Calculated properties

Calculations on a nanosheet of TaSe2 with optB88-vdW yield a lowest q = 0 optical phonon frequency ν_opt (minus sign if imaginary) of 128.2 cm-1.

Calculations on ScInGaN3 in Imm2 with PBEsol yield an average volume per atom of 14 Å³/atom.

With PBEsol+D3(BJ), we obtain for monoclinic Se in C2/m (remark: doubtful) a N(E) within ~0.2 eV of E_F of 0.172 states/eV per atom and a ⟨v_F⟩ of 6.470 10⁵ m/s.

With PBE, we obtain for Ge6O in P-31c an average volume per atom of 18 Å³/atom.

With HSE06@PBE, we obtain for a nanosheet of ordered SnS0.5Te0.5 (in-plane ε_xx = ε_yy = +2%) an ionization potential (IP) of 4.4 eV.

With LDA, we obtain for rhombohedral ordered Sn0.2Si0.8C in R3m (-1.5% axial strain in the [11-20] direction) an electron band mass of 0.36 mₑ.

Calculations on hexagonal TaPbS2 in P63/mmc with LDA yield a formation energy of -1.0 eV atom⁻¹.

Calculations on tetragonal Ag2FBr in P4/nmm with PET-MAD-S 1.6 (machine-learned potential) yield a lowest q = 0 optical phonon frequency ν_opt (minus sign if imaginary) of -36.42 cm-1.

With r2SCAN, we obtain for trigonal SrAl2Si2 in P-3m1 (under an applied pressure of 1.5 GPa) an average volume per atom of 22 Å³/atom.

With r2SCAN, we obtain for a nanosheet of Pb3ICl5 (remark: doubtful) an E_vac − E_CBM of 3.9 eV.

Calculations on PdNiP in P-62m with PET-OMat-S (machine-learned potential) yield an average volume per atom of 13 Å³/atom.

Experiment gives NiF2 (P42/mnm) a band gap of 9.0 eV. With PBEsol, we obtain for rutile-type NiF2 (remark: doubtful) a calculated direct band gap of 1.147 eV.

Calculations on trigonal ordered Ge0.625Si0.375 in P3m1 ((0001) plane strained biaxially by +2%) with GFN1-xTB (tight binding) yield an average volume per atom of 24 Å³/atom.

With GLLB-SC, we obtain for trigonal In3Al2BN6 in P31m (+0.5% axial strain in the [0001] direction) a calculated direct band gap of 1.661 eV.

Calculations on MgHgZnTe3 in Cm with SevenNet-0 (machine-learned potential) yield a formation energy of -0.5 eV atom⁻¹.

Calculations on orthorhombic Ta2NbN3 in Amm2 with SevenNet-0 (machine-learned potential) yield a bulk modulus K of 331 GPa.

With PBE, we obtain for monoclinic YInGa2N4 in Cm a lowest q = 0 optical phonon frequency ν_opt (minus sign if imaginary) of -257.2 cm-1.

Calculations on MgCdZn2O4 in Pm with MACE-MPA-0 (machine-learned potential) yield a Voigt–Reuss–Hill shear modulus of 32.26 GPa, a Hill-averaged Young's modulus of 88.01 GPa, a Poisson's ratio (Voigt–Reuss–Hill average) of 0.364, a polycrystalline longitudinal sound velocity of 5.416 km s⁻¹, a transverse acoustic velocity v_T in polycrystalline form of 2.505 km s⁻¹ and a θ_D^el of 353.8 K.

Calculations on orthorhombic Cd5S3SeTe in Imm2 with PBE yield an a-axis length of 4.339 angstrom, a cell length b of 4.340 angstrom, a cell parameter along the c axis of 30.47 angstrom, a D_calc of 5.006 g/cm^3, a mean nearest-neighbour (NN) spacing of 2.623 angstrom and a distance from sulfur to the closest atom in its first coordination shell of 2.588 angstrom.

Calculations on trigonal GaAlNP in P3m1 (-1% axial strain in the [11-20] direction) with MACE-MPA-0+D3(BJ) (machine-learned potential) yield a lowest q = 0 optical phonon frequency ν_opt (minus sign if imaginary) of 114.2 cm-1.

In experiments on AlN (P63mc), the bulk modulus is 200 GPa. Calculations on hexagonal AlN in P63/mmc (atoms initially in the NiAs-type arrangement) with MEAM (force field) yield a bulk modulus K of 240 GPa.

With r2SCAN, we obtain for HfTiO4 in Cm a distance from oxygen to the closest atom in its first coordination shell of 1.740 angstrom and a maximum distance from O to its first-shell neighbors of 2.324 angstrom.

Calculations on tetragonal K2Zn6O7 in P42/mnm with r2SCAN (remark: doubtful: the cells may differ in a second way, such as a distortion that only some of them made, so their differences needn't come from the stated change) yield a hole conductivity effective mass (directional harmonic mean) of 1.398 mₑ.

With LDA, we obtain for trigonal Ta2Mo4CN5 in P3m1 ((0001) plane strained biaxially by +1%) a calculated energy band gap of 0.0 eV.

Calculations on RbYCr2O6 in P4/mmm (-3.6% uniaxial strain along [100]) with MACE-MPA-0 (machine-learned potential) yield an average volume per atom of 12 Å³/atom.

With vdW-DF, we obtain for FeMnSSe in R3m (+2.4% biaxial strain in the (10-10) plane, other dimensions held) (remark: doubtful) a N(E) within ~0.2 eV of E_F of 0.484 states/eV per atom and a spin polarization near E_F of 55.14 %.

With CHGNet 0.3.0 (machine-learned potential), we obtain for monoclinic Ta5SbAs3 in Cm an average volume per atom of 20 Å³/atom.

Calculations on a sheet of ZrS2 (+2% biaxial strain in its plane) with LDA yield an ionization potential (IP) of 6.6 eV.

Calculations on trigonal Na2BaMgP2O8 in P-3 (under biaxial strain of -2.25% in the (0001) plane, other dimensions fixed) with PBE yield a calculated direct band gap of 5.598 eV.

Calculations on orthorhombic AlB5N6 in Amm2 with PBE0@PBE yield a calculated energy band gap of 5.4 eV.

Calculations on rhombohedral Ti2CN in R-3m (+1.5% axial strain in the [1-100] direction) with PBEsol yield a N(E) within ~0.2 eV of E_F of 0.341 states/eV per atom and a ⟨v_F⟩ of 5.834 10⁵ m/s.

Measurements on Rh5B4 (P63/mmc) find a = 3.306, c = 20.394 Å (diffraction) and a density of 9.6 g/cm³ (hexagonal, theoretical density). With r2SCAN, we obtain for hexagonal Rh5B4 in P63/mmc an a-axis length of 3.321 angstrom, a cell parameter along the c axis of 20.32 angstrom, a D_calc of 9.543 g/cm^3, a mean nearest-neighbour (NN) spacing of 2.125 angstrom, a distance from rhodium to the closest atom in its first coordination shell of 2.071 angstrom and a maximum distance from Rh to its first-shell neighbors of 2.291 angstrom.